Calculated properties

rev-vdW-DF2 run on CuZnGa2AlNH3Se5S (space group Pmn21) finished: V/N = 19.2 A^3/atom
r2SCAN run on Ti7K4O14 (space group P21) finished: density ρ = 3.46 g/cm³, formation energy ΔEcp relative to the most competing phases = 3 meV/atom, energy of cohesion = 6.00 eV/atom
r2SCAN run on TiSr2BaO5 (space group I4/mcm), without spin polarization finished: formation energy per atom = -3.22 eV/atom
r2SCAN run on Ti4GeSi3(012) surface (space group P21/m) finished: γ_surf = 1.74 J m⁻²
r2SCAN run on Pd2NiCo3 (space group Pm) finished: net magnetic moment μ = 1.22 μB per atom
r2SCAN+rVV10 run on chromium tantalate (space group I41md) finished: shear modulus = 113 GPa, modulus of elasticity in tension = 294 GPa [observed: CrTaO4 (alloy, P42/mnm): shear modulus = 107 GPa, Young's modulus = 268 GPa]
r2SCAN run on Ni5Al6 (space group Immm), (112) surface, no spin finished: electron work function = 4.48 eV
r2SCANh run on InBiBa2O6 (space group Fm-3m) finished: net magnetic moment μ = 0.00 μB per atom